Q: What does PBEsol give for wurtzite aluminum phosphide (P6₃mc) (under uniaxial strain of +2% in the [11̄00] direction)?
A: The energy difference ΔE with respect to the unstrained lattice is 3.109 meV atom⁻¹ and the tension-positive uniaxial stress is 2.452 GPa.

Experimentally, TlI (Pm-3m) has a volume of 36.99 Å³/atom (diffraction).
Task: estimate the PBE result for thallium iodide (TlI) (Fm3̄m).
Answer: volume per atom 45 Å^3/atom

Q: What does PBEsol give for GeSiO4 (C2221)?
A: The hole eff. mass (directional harmonic avg.) is 2.582 m₀.

Q: What does PBEsol give for ZnCdW2O6 (R32)?
A: The lattice parameter along the a axis is 5.534 Å, the lattice parameter c is 12.51 Å, the ρ is 9.628 g/cc, the mean NN distance is 2.028 Å, the distance from zinc to the closest atom in its first coordination shell is 2.075 Å and the longest Zn–neighbour distance in the first coordination sphere is 2.075 Å.

Q: What does optB88-vdW give for weberite-type Y₃TaO₇ (C222₁) (+2% strain along [010], no Poisson relaxation)?
A: The average electron effective mass is 1.14 m₀.

Task: estimate the PBEsol result for MgZn2O3 (I-4m2) (+0.5% biaxial strain in the (100) plane).
Answer: energy difference ΔE with respect to the unstrained lattice 0.341 meV atom⁻¹ and mean in-plane normal stress in the tension-positive convention 1.082 GPa

Q: What does PBE give for Mg₆As₂BiSb (Ama2)?
A: The volume per atom is 28 Å^3/atom.

Q: What does r2SCAN give for NaGe₅ (P4̄2₁m) (under uniaxial strain of -2% in the [110] direction)?
A: The near-Fermi-level density of states (DOS, window half-width ≈ 0.4 eV) is 0.176 states/eV per atom and the tension-positive uniaxial stress is -2.844 GPa.

Q: What does LDA (VWN) give for ordered W₀.₅Mo₀.₅ (Cmmm) (under uniaxial strain of +0.8% in the [001] direction)?
A: The near-Fermi-level density of states (DOS, window half-width ≈ 0.2 eV) is 0.565 states/eV per atom and the mean Fermi velocity ⟨v_F⟩ is 7.615 10⁵ m/s.

Q: What does revPBE give for CsCu₃HfSe₄ (P4̄3m)?
A: The theoretical minimum direct band gap is 1.427 eV.

Q: What does PBEsol give for m-hafnium oxide (+2.4% biaxial (001) strain at constant perpendicular cell length)?
A: The mean in-plane normal stress in the tension-positive convention is 12.05 GPa.

Q: What does PBEsol give for YLu₂F₉ (P3̄m1)?
A: The average electron effective mass is 0.53 m₀.

Q: What does LDA give for NbWS₃Se (P3m1)?
A: The near-Fermi-level density of states (DOS, window half-width ≈ 0.2 eV) is 0.461 states/eV per atom.

Q: What does WC give for Al₂Cu (P3̄m1) (biaxially strained by +1% in the (0001) plane) (remark: doubtful)?
A: The energy difference ΔE with respect to the unstrained lattice is 1.680 meV atom⁻¹.

Task: estimate the LDA result for HgSb₃ (Pm3̄m).
Answer: lowest zone-center optical phonon frequency (negative if imaginary) -52.84 cm⁻¹

Q: What does HSE06 give for GeHf₂O₆ (C222) (+2% biaxial (100) strain at constant perpendicular cell length)?
A: The theoretical minimum direct band gap is 5.836 eV.